First-principles data

PBE0 gives rhombohedral ordered Cd0.5Zn0.5S0.5Se0.5 (space group #160) a computed smallest direct gap of 2.309 eV. When Cd0.5Zn0.5S0.5Se0.5 (wurtzite, P63mc) is measured, the band gap is 2.45 eV (film, 300 K, optical transmission).
EV93 predicts that Ag3As11 (space group Cm) has a computed smallest direct gap of 0.903 eV.
AM05 gives orthorhombic Ca2GeO4 (space group #55) a computed smallest direct gap of 3.042 eV.
evGW0@PBEsol gives monoclinic CoAsO4 (space group #12) (pressurized to 4 GPa) a computed smallest direct gap of 2.910 eV.
HSE06 hybrid DFT gives pyrite-type MgF2 (pressurized to 2 GPa) a computed smallest direct gap of 9.571 eV. In the lab, MgF2 (P42/mnm) at ambient pressure shows a band gap of 12.4 eV (reflectance).
HSE06 hybrid DFT predicts that rhombohedral RhAgSe2 (space group #166) has a computed smallest direct gap of 1.295 eV.
HSE06 hybrid DFT gives rhombohedral ordered Mg0.5Cd0.25Zn0.25Se (space group #160) a computed smallest direct gap of 2.289 eV.
HSE06+D3(BJ) predicts that hexagonal SnNaP (space group #186) has a computed smallest direct gap of 1.847 eV.
HSE06 hybrid DFT gives monoclinic ordered CdGeP0.5As1.5 (space group #5) a computed smallest direct gap of 0.722 eV and a hole conductivity effective mass (directional harmonic mean) of 0.107 mₑ.
DSH predicts that monoclinic ScBrI2 (space group #12) (pressurized to 6 GPa) has a computed smallest direct gap of 2.556 eV.
MS1 gives monoclinic ordered In0.5Ga0.5Se (space group #8) a computed smallest direct gap of 1.378 eV.
N12 gives orthorhombic TaGa2AsO8 (space group #65) a computed smallest direct gap of 1.277 eV.
vdW-DF-cx gives Mg2SeTe (space group I-42d) (-1.2% biaxial strain in the (001) plane) a computed smallest direct gap of 2.587 eV.
r²SCAN+rVV10 gives PbSnSSe (space group R3m) (-0.8% uniaxial strain along [1-100]) (remark: doubtful: the gap is so narrow that the bands may be crossed or inverted) a computed smallest direct gap of 0.151 eV.
M05-2X predicts that tetragonal ordered Mg0.6Zn0.4Se (space group #119) has a computed smallest direct gap of 5.227 eV.
r2SCAN meta-GGA gives hexagonal GeC (space group #186) (fixed SiC cell) a computed smallest direct gap of 4.290 eV.
DD-r²SCANH predicts that Sc2GaAlN4 (space group C2/m) (at 2 GPa) has a computed smallest direct gap of 2.876 eV.
HSE06 hybrid DFT gives InSbGeTe4 (space group R3m) (+2% biaxial strain in the (0001) plane, other dimensions held) a computed smallest direct gap of 0.972 eV.
B3PW91 gives orthorhombic CuScBaTe3 (space group #63) a computed smallest direct gap of 1.677 eV.
HSE06 hybrid DFT predicts that monoclinic Hg4ZnMgSe4Te2 (space group #8) has a computed smallest direct gap of 0.712 eV.
HSE06 hybrid DFT predicts that trigonal PbInScI6 (space group #149) has a computed smallest direct gap of 3.088 eV.
MS1 predicts that monoclinic Sn2BaTl2Te4 (space group #12) has a computed smallest direct gap of 0.807 eV.
HSE06 hybrid DFT gives rhombohedral NbAlMg2O6 (space group #146) a computed smallest direct gap of 5.514 eV.
TASK predicts that monoclinic ordered AgGaS1.5Te0.5 (space group #5) (-3% equibiaxial strain in (001)) has a computed smallest direct gap of 2.203 eV.